DFT results

Task: estimate the r2SCAN+rVV10 result for a 2D form of Sn2Pt2S3Se5 (Pm) (2-layer slab).
Answer: theoretical smallest direct gap 1.304 eV

Q: What does GGA-PBEsol give for the (100) facet of R-diniobium pentoxide (thickness t = 12.9 Å)?
A: The theoretical smallest direct gap is 2.366 eV.
Measurements on bulk Nb2O5 (orthorhombic, Pbam) find a band gap of 3.5 eV.

Task: estimate the HSE06@PBE result for the (11-20) surface of SrCdF4 (R-3m) (7.9 Å film).
Answer: theoretical smallest direct gap 6.422 eV

Q: What does HSE06@PBE give for the (001) facet of NaBiO2 (C2/c) (thickness t = 9.6 Å)?
A: The theoretical smallest direct gap is 2.999 eV.

Task: estimate the HSE06 hybrid DFT result for In4Te2SeS (Cm).
Answer: theoretical smallest direct gap 0.788 eV

Q: What does DFT-LDA give for the (0001) facet of KMo3S3 (P6_3/m) (thickness t = 8.8 Å)?
A: The theoretical smallest direct gap is 0.171 eV.

Task: estimate the DFT-LDA result for Sc3InAlN5 (I4mm).
Answer: theoretical smallest direct gap 0.236 eV

Q: What does GGA-PBEsol give for the (010) facet of Cu3AlIn2O6 (C2/m) (thickness t = 4.7 Å)?
A: The theoretical smallest direct gap is 0.480 eV.

Q: What does GGA-PBE give for the (11-20) facet of h-magnesium monoxide (thickness t = 10.5 Å)?
A: The theoretical smallest direct gap is 3.092 eV.
In the lab, bulk MgO (Fm-3m) shows a band gap of 7.7 eV (direct, optical).

Task: estimate the LAK result for PbCdSeTe (R3m).
Answer: theoretical smallest direct gap 1.508 eV

Task: estimate the GGA-PBE result for a 2D form of TiSSe (P6_3mc) (3-layer slab).
Answer: theoretical smallest direct gap 0.591 eV

Q: What does r2SCAN+rVV10 give for a 2D form of WMo2S3Se3 (Cm) (2-layer slab)?
A: The theoretical smallest direct gap is 1.098 eV.

Task: estimate the HSE06@PBE result for Mo2S3Se (Cm).
Answer: theoretical smallest direct gap 1.986 eV

Q: What does r2SCAN+rVV10 give for a 2D form of bismuth sulphide (R-3m) (2-layer slab)?
A: The theoretical smallest direct gap is 1.104 eV.
As measured, Bi2S3 (Pnma) has a smallest direct gap of 1.7 eV (electrodeposited film).

Q: What does HSE06@PBE give for a 2D form of SnPtS4 (C2/m) (2-layer slab)?
A: The theoretical smallest direct gap is 2.013 eV.

Q: What does r2SCAN meta-GGA give for the (10-11) facet of titanium(IV) oxide (P6_222) (thickness t = 3.9 Å)?
A: The theoretical smallest direct gap is 3.079 eV.
When bulk TiO2 (anatase, I41/amd) is measured, the smallest direct gap is 3.5 eV.

Q: What does PBE+D3(BJ) give for a 2D form of Ti2AsPCl2 (Pm) (2-layer slab)?
A: The theoretical smallest direct gap is 0.561 eV.

Task: estimate the GGA-PBE result for the (11-20) surface of InGa2As3 (P3m1) (8.4 Å film).
Answer: theoretical smallest direct gap 0.994 eV

Q: What does HSE06@PBE give for the (010) facet of GeSiO4 (Cmmm) (thickness t = 9.2 Å)?
A: The theoretical smallest direct gap is 3.921 eV.

Q: What does HSE06 hybrid DFT give for the (110) facet of NaCl-type sodium iodide (thickness t = 11.3 Å)?
A: The theoretical smallest direct gap is 4.165 eV.
When bulk NaI (Fm-3m) is measured, the band gap is 5.89 eV.

Task: estimate the HSE06@PBE result for Si3GeSn2 (Imm2).
Answer: theoretical smallest direct gap 0.756 eV

Q: What does HSE06@PBE give for a (100) slab of zirconium(IV) oxide (approximately 7 Å thick)?
A: The theoretical smallest direct gap is 5.581 eV.

Task: estimate the HSE06 hybrid DFT result for Ge5STe4 (Cm).
Answer: theoretical smallest direct gap 0.953 eV

Q: What does HSE06@PBE give for the (10-10) facet of wurtzite zinc monoxide (thickness t = 8.5 Å)?
A: The theoretical smallest direct gap is 2.631 eV.
In the lab, bulk ZnO (P63mc) shows a band gap of 3.3 eV (298 K).

Task: estimate the HSE06@PBE result for the (010) facet of bismuth selenide iodide (Pnma) (thickness t = 8.5 Å).
Answer: theoretical smallest direct gap 2.777 eV
Experimentally, BiSeI (Pnma) has a smallest direct gap of 1.39 eV (film, room-temperature photoluminescence peak).

Q: What does WC give for the (110) facet of LiSi2N3 (Cmc2_1) (thickness t = 13.8 Å)?
A: The theoretical smallest direct gap is 3.896 eV.

Task: estimate the PBE0@PBE result for the (100) facet of dilithium cyanamide (I4/mmm) (thickness t = 7.4 Å).
Answer: theoretical smallest direct gap 5.303 eV

Q: What does WC give for the (110) facet of chalcopyrite copper indium disulfide (thickness t = 7.9 Å)?
A: The theoretical smallest direct gap is 0.845 eV.
Experimentally, bulk CuInS2 (chalcopyrite, I-42d) has a band gap of 1.55 eV.

Q: What does r2SCAN+rVV10 give for rhombohedral moly disulfide?
A: The theoretical smallest direct gap is 1.889 eV.

Q: What does HSE06 hybrid DFT give for the (110) facet of tetragonal silicon(IV) sulfide (I-42d) (thickness t = 13.4 Å)?
A: The theoretical smallest direct gap is 3.561 eV.

Q: What does DFT-LDA give for the (11-20) facet of InBAs2 (R3m) (thickness t = 7.5 Å)?
A: The theoretical smallest direct gap is 0.616 eV.

Q: What does PBE0@PBE give for InGaAlAs3 (Imm2)?
A: The theoretical smallest direct gap is 1.615 eV.